At the PBE+D3(BJ) level, SnPtS4 (C2/m, no. 12) (biaxial ε∥ = -1%, (100) plane) shows an energy relative to the unstrained structure of 2.244 meV per atom and an average of the two in-plane principal stresses (tension taken as positive) of -1.745 GPa. At the PBE level, Na2CdGe (F-43m) shows an atomic volume of 22.2 Å³ per atom. According to GFN1-xTB (tight binding), InGa2ScN4 (P-42m) has an atomic volume of 11.9 Å³ per atom. According to LAK, W has a mean density of states in a window of roughly ±0.2 eV centred on EF of 0.348 states/eV per atom, an average Fermi velocity of 8.696 10⁵ m/s, a G_VRH of 152.5 GPa, a polycrystalline Young's modulus (Hill) of 392.6 GPa, a second-order elastic constant C11 of 538.9 GPa and a second-order elastic constant C12 of 192.4 GPa. Experimentally, W (Im-3m) has a shear modulus of 160.6 GPa (293 K), a Young's modulus of 411 GPa (fiber), a C11 of 501 GPa (cubic, single crystal, 293 K) and a C12 of 204.4 GPa (bcc, 298 K). According to PBEsol, Ca2CdNiO6 (P4/mmm, no. 123) has a density of 4.697 g/cm³, an average nearest-neighbor distance of 2.033 Å, a unit cell dimension a of 3.958 Å, a unit-cell edge length c of 7.836 Å and a Cd-site bond length averaged over the 6 nearest neighbours of 2.049 Å. According to PET-OMat-S+D3(BJ) (machine-learned potential), Cs6ZnSnTe6 (Cm, no. 8) has a min. optical phonon freq. at Γ (imag. as negative) of 21.05 cm-1. At the mBJ level, CsH2SbO4 (P21, no. 4) (biaxial ε∥ = -2.25%, (001) plane) shows a CBM effective mass of 1.02 m_0. According to LDA, CaMoTe2Cl (I-4m2, no. 119) has an E_form of -0.63 eV per atom. According to PBEsol, PdNiGe2 (P21/m) (+2% biaxial strain in the (001) plane) has a unit cell dimension a of 5.671 Å, a cell parameter along the b axis of 3.556 Å, a unit-cell edge length c of 5.844 Å, a density of 8.748 g/cm³, an average nearest-neighbor distance of 2.400 Å and a d_min(Ni–first shell) of 2.335 Å. According to PBEsol, PtGe (F-43m, no. 216) (at 4 GPa) has a mean density of states in a window of roughly ±0.2 eV centred on EF of 0.413 states/eV per atom, an average Fermi velocity of 9.676 10⁵ m/s, a second-order elastic constant C11 of 129.1 GPa, a second-order elastic constant C12 of 137.6 GPa and a second-order elastic constant C44 of -10.77 GPa. At the PBEsol level, cubic Laves phase ZrFe2 shows a net magnetic moment μ of 1.01 Bohr magnetons per atom. Experimentally, ZrFe2 (Fd-3m) has a saturation moment per atom of 1.04 μB (cubic Laves, polycrystal, 4.2 K, saturation magnetization). According to LDA, Ca2AlSb (Amm2) has a min. optical phonon freq. at Γ (imag. as negative) of 85.88 cm-1. According to LDA, Li2TaNbO6 (C2, no. 5) (biaxial ε∥ = -0.75%, (001) plane) has an atomic volume of 11.2 Å³ per atom. According to CHGNet 0.3.0 (machine-learned potential), L12 Fe3Pt (under biaxial strain of +2% in the (001) plane, other dimensions fixed) has a min. optical phonon freq. at Γ (imag. as negative) of -52.16 cm-1. At the PBE+D3(BJ) level, TlHg3O2 (Pmma, no. 51) shows a unit cell dimension a of 7.304 Å, a cell parameter along the b axis of 6.308 Å, a unit-cell edge length c of 6.017 Å, a density of 10.04 g/cm³ and an average nearest-neighbor distance of 2.276 Å. According to PET-OMat-S (machine-learned potential), CsCl-type CoFe (under biaxial strain of -3.6% in the (001) plane, other dimensions fixed) (remark: without LO-TO splitting) has an ω_max(Γ) of 278 cm-1. At the SevenNet-0 (machine-learned potential) level, TlP (Pm-3m) shows an atomic volume of 22.3 Å³ per atom. According to PW91, SiO2 (Fd-3m) (+2% biaxial strain in the (110) plane, other dimensions held) has an energy relative to the unstrained structure of 13.38 meV per atom and an average of the two in-plane principal stresses (tension taken as positive) of 5.830 GPa. At the PBE level, PNbS4 (I-4, no. 82) (under biaxial strain of +2% in the (001) plane, other dimensions fixed) shows a min. optical phonon freq. at Γ (imag. as negative) of 91.12 cm-1. According to LDA (VWN), FeSbI (Pmn21) has a computed minimum direct band gap of 0.389 eV. According to r²SCAN+rVV10, FeCl2 (R-3m, no. 166) has a net magnetic moment μ of 1.33 Bohr magnetons per atom. As measured, it has a saturation moment per atom of 1.467 μB (single crystal, in a saturating field, 4.2 K, saturation magnetisation above the metamagnetic transition). At the PBE level, Co3Ni3Cd2C2 (Pmmm, no. 47) shows an atomic volume of 11.3 Å³ per atom. According to PBE, ScGaN2 (R-3m, no. 166) has a total (electronic + ionic) dielectric constant of 53.0. According to r2SCAN, Hf2Zr2NbC3N2 (Imm2, no. 44) (biaxial ε∥ = -4.5%, (100) plane) has a mean density of states in a window of roughly ±0.2 eV centred on EF of 0.227 states/eV per atom, an energy relative to the unstrained structure of 99.08 meV per atom and an average of the two in-plane principal stresses (tension taken as positive) of -31.19 GPa. According to r2SCAN, Si5CGe4 (R3m, no. 160) (+1% uniaxial strain parallel to [1-100]) has a mean density of states in a window of roughly ±0.2 eV centred on EF of 0.043 states/eV per atom, an energy relative to the unstrained structure of 0.825 meV per atom and an axial stress under uniaxial loading (tensile positive) of 1.375 GPa. According to WC, PtNi3Ge2Si2 (Pm, no. 6) has a mean density of states in a window of roughly ±0.2 eV centred on EF of 0.335 states/eV per atom. According to r2SCAN, AuFeOS (R3m) (+2.4% biaxial strain in the (0001) plane, other dimensions held) has a computed band gap Eg of 0.00 eV. According to PBE, CdZn3O4 (R3m) has an E_form of -1.26 eV per atom. At the SevenNet-0 (machine-learned potential) level, BaPbZrNbO6 (P4mm, no. 99) shows an atomic volume of 14.7 Å³ per atom. According to revTPSS, FeMn2CSn (P4/mmm, no. 123) has a net magnetic moment μ of 0.65 Bohr magnetons per atom. At the PBEsol level, HfNbC2 (P4/mmm, no. 123) shows a mean density of states in a window of roughly ±0.2 eV centred on EF of 0.298 states/eV per atom and an average Fermi velocity of 7.073 10⁵ m/s. According to revPBE, Cd2SeTe (P-4m2, no. 115) has a total energy with respect to the R3m structure of -3.33 meV per atom.